LiBaAgS$_2$ (No. 119), start: r²SCAN by GW (G₀W₀@r²SCAN) -> calculated band gap 2.66 eV
(P$_4$N$_4$Br$_8$)(BrCl)$_2$ (No. 2) by HSE -> calculated band gap 3.86 eV
AgScSe2 (Pnma) by HSE -> calculated band gap 1.40 eV
BaAgTeF (No. 129) by DD-r²SCANH with spin-orbit coupling -> calculated band gap 2.85 eV
GdPdSb (P63mc) by r²SCAN -> calculated band gap 0.00 eV
Na$_2$Te$_7$ (No. 148) by r²SCAN+rVV10 -> calculated band gap 0.44 eV
Sr$_5$La$_2$Mn$_2$O$_{10}$ (No. 6) by r²SCAN+U -> calculated band gap 0.38 eV
half-Heusler TiCoSb, start: r²SCAN by GW (G₀W₀@r²SCAN) -> calculated band gap 1.33 eV
Ba$_2$SrSnN (No. 123) by GGA-PBEsol -> calculated band gap 0.00 eV
Hf$_2$TiN$_4$ (No. 74) by an optimally tuned hybrid with spin-orbit coupling -> calculated band gap 1.29 eV
K$_3$GdF$_6$ (No. 11) by r²SCAN+rVV10 -> calculated band gap 5.78 eV
In$_5$P$_3$S$_3$ (No. 25) by HSE -> calculated band gap 1.73 eV
Li$_3$MoCl$_6$ (No. 160) by r²SCAN+D4 -> calculated band gap 2.43 eV
TlPt$_2$Se$_3$ (No. 164) by r²SCAN -> calculated band gap 0.70 eV
NeTl$_2$Ca$_3$O$_4$ (No. 164) by HSE -> calculated band gap 2.47 eV
TlScS$_2$ (No. 194) by r²SCAN -> calculated band gap 0.77 eV [experiment: band gap 1.51 eV (optical)]
RbAg$_5$Se$_3$ (No. 125) by HSE -> calculated band gap 0.00 eV
K$_2$NaInBi$_2$ (No. 72), start: r²SCAN by GW (G₀W₀@r²SCAN) -> calculated band gap 0.84 eV
MnCrF$_5$ (No. 15) by GGA-PBE -> calculated band gap 1.35 eV
CsKFe4O7 (F-43m) by r²SCAN+U -> calculated band gap 2.57 eV
LiBaBi (No. 129) by r²SCAN+rVV10 -> calculated band gap 0.46 eV
Zr$_2$CCl$_2$ (No. 164) by HSE -> calculated band gap 0.00 eV
Sc$_2$AlTe$_2$Br$_5$ (No. 12) by HSE -> calculated band gap 1.39 eV
Sr$_2$Fe$_2$O$_5$ (No. 123) by r²SCAN+U -> calculated band gap 1.73 eV [experiment: Sr2Fe2O5 (Ima2): band gap 2.0 eV (film, optical transmission edge)]